First-principles data

| crystal | symmetry | system | theory | remark | result | experiment |
|---|---|---|---|---|---|---|
| MnFePdNi5 | P4/mmm | -2.25% biaxial strain in (001), no Poisson relaxation | DFT-PBEsol | - | net spin moment 1.2 Bohr magnetons per atom | - |
| ordered In0.75Al0.25N | P3m1 | - | DFT-PBEsol | - | V/N 14 Å³/atom | - |
| VTaO4 | Cmmm | (100) plane strained biaxially by -1% | DFT-PBE | - | cell parameter a 6.640 angstrom; cell length b 6.674 angstrom; c lattice constant 3.006 angstrom; calculated density 7.377 g/cm3; mean nearest-neighbor separation 1.999 angstrom; minimum first-shell distance around V 2.002 angstrom | - |
| L12 LaPd3 | Pm-3m | - | PET-OMat-S (machine-learned potential) | - | V/N 19 Å³/atom | volume 18.85 Å³/atom (diffraction) |
| MoO3-II | - | - | rev-vdW-DF2 | - | calculated direct band gap 2.629 eV | MoO3 (orthorhombic alpha-MoO3, Pnma): smallest direct gap 3.2 eV (nanostructure, diffuse reflectance spectroscopy) |
| Pt3PdGeSi3 | Pm | (010) plane strained biaxially by +1% | DFT (r2SCAN) | - | cell parameter a 5.717 angstrom; cell length b 3.560 angstrom; c lattice constant 6.101 angstrom; calculated density 11.35 g/cm3; mean nearest-neighbor separation 2.436 angstrom; minimum first-shell distance around Pd 2.465 angstrom | - |
| ordered Zn0.5Hg0.5Se0.5Te0.5 | Pmm2 | (100) plane strained biaxially by +1% | SevenNet-0 (machine-learned potential) | - | total energy per atom referenced to zero strain 1.194 meV/atom; mean in-plane stress σ_∥ (positive = tensile) 0.637 GPa | - |
| RhNiCu | I4mm | +2% biaxial strain in (001), no Poisson relaxation | DFT-PBE | - | near-Fermi-level density of states (DOS, window half-width ≈ 0.2 eV) 1.240 states/eV per atom; ⟨v_F⟩ 2.780 10⁵ m/s; spin polarization near E_F -47.85 %; largest local spin magnetic moment μ_spin 0.727 μB; total energy per atom referenced to zero strain 10.27 meV/atom | - |
| Al4PAs2Sb | Cm | on the lattice of Ga4PAs2Sb | GFN1-xTB (tight binding) | without LO-TO splitting | highest phonon wavenumber at q = 0 (without LO–TO splitting) 342 cm⁻¹ | - |
| HfO2 | - | ultrathin sheet | hybrid DFT (HSE06) | - | calculated direct band gap 6.740 eV | - |
| rock salt ScN | Fm-3m | -2.4% [110] uniaxial strain | DFT (LDA) | - | near-Fermi-level density of states (DOS, window half-width ≈ 0.2 eV) 0.039 states/eV per atom; total energy per atom referenced to zero strain 8.706 meV/atom; uniaxial normal stress (compression negative) -10.54 GPa | - |
| ordered Zr0.5Ti0.5PtSi2 | Pm | (010) plane strained biaxially by +0.75% | DFT-PBE | - | near-Fermi-level density of states (DOS, window half-width ≈ 0.2 eV) 0.357 states/eV per atom; total energy per atom referenced to zero strain 0.847 meV/atom; mean in-plane stress σ_∥ (positive = tensile) 1.303 GPa | - |
| ScAlAs2 | P4/mmm | - | DFT-PBEsol | - | ⟨v_F⟩ 5.901 10⁵ m/s | - |
| Mn2CoMoO6 | R3 | - | DFT (r2SCAN) | - | largest local spin magnetic moment μ_spin 4.500 μB | - |
| CuZnO2 | R3m | - | MACE-MPA-0 (machine-learned potential) | - | elastic constant C44 15.53 GPa; isotropic Poisson ratio (VRH) 0.415; aggregate compressional wave velocity V_P 5.321 km s⁻¹; isotropic aggregate V_S 2.029 km s⁻¹; elastic Debye temperature θ_D 298.7 K | - |
| Rb7CrP4 | Pmn21 | - | DFT-PBE | - | cell parameter a 10.51 angstrom; cell length b 9.473 angstrom; c lattice constant 8.506 angstrom | - |
| Fe2AsBr | R-3m | - | DFT-PBEsol | - | near-Fermi-level density of states (DOS, window half-width ≈ 0.2 eV) 1.356 states/eV per atom; ⟨v_F⟩ 1.793 10⁵ m/s; spin polarization near E_F -59.99 % | - |
| Sn2TiN2O | I4/mmm | - | SevenNet-l3i5 (machine-learned potential) | - | V/N 14 Å³/atom | - |
| Nb6CoCu | Pm-3 | +1.6% [001] uniaxial strain | DFT (LDA) | - | calculated E_g 0.0 eV | - |
| zinc-blende SiGe | F-43m | - | PBE+SOC | doubtful: it includes the strain energy of another functional's geometry | energy relative to the Cm phase 15.14 meV/atom | - |
| Hf5Zr2N7 | C2/m | - | PET-OMAD-S (machine-learned potential) | - | E_form -2.0 eV per atom | - |
| ordered Sn0.5Si0.5O2 | C2 | (010) plane strained biaxially by +3% | MACE-MPA-0 (machine-learned potential) | - | total energy per atom referenced to zero strain 4.113 meV/atom; mean in-plane stress σ_∥ (positive = tensile) 1.121 GPa | - |
| Mg5In2 | C2/m | (100) plane strained biaxially by +2% | DFT-PBEsol | - | V/N 23 Å³/atom | - |
| GaAlBN3 | Amm2 | - | DFT (LDA) | - | directional harmonic mean hole mass ⟨1/m_h*⟩⁻¹ 1.616 m_0 | - |
| CaCu5-type LaNi5 | P6/mmm | - | DFT-PBE | - | calculated density 8.328 g/cm3; mean nearest-neighbor separation 2.531 angstrom; cell parameter a 5.000 angstrom; c lattice constant 3.983 angstrom; d_avg (Ni site to first-shell neighbours) 2.473 angstrom | density 8.27 g/cm³ (CaCu5 type, from unit cell), a = 5.016, c = 3.982 Å (powder, Debye-Scherrer X-ray diffraction) |
| Ta2NbCN2 | Amm2 | - | LAK | doubtful: it includes the strain energy of another functional's geometry | E_form -1.0 eV per atom | - |
| Ni4MgGa | P-6m2 | under an applied pressure of 10 GPa | PET-MAD-S 1.6 (machine-learned potential) | - | V/N 11 Å³/atom | - |
| NbWTi2O8 | P2/m | (010) plane strained biaxially by -2% | RPBE | - | near-Fermi-level density of states (DOS, window half-width ≈ 0.4 eV) 0.535 states/eV per atom | - |
| ordered AlAs0.75Sb0.25 | Cm | - | DFT-PBEsol | - | bulk modulus B 66 GPa | - |
| AuCu3-type YSn3 | Pm-3m | - | DFT (r2SCAN) | - | elastic constant C44 28.70 GPa; isotropic Poisson ratio (VRH) 0.371; aggregate compressional wave velocity V_P 3.483 km s⁻¹; isotropic aggregate V_S 1.579 km s⁻¹; elastic Debye temperature θ_D 179.2 K | Debye temperature 210 K (calorimetric) |
| Sb3B5N8 | P3m1 | - | PBE+D3(BJ) | - | V/N 12 Å³/atom | - |
| CuZnS2 | Pmc21 | -0.75% uniaxial strain along [100] | PBE+D3 | - | near-Fermi-level density of states (DOS, window half-width ≈ 0.2 eV) 0.656 states/eV per atom | - |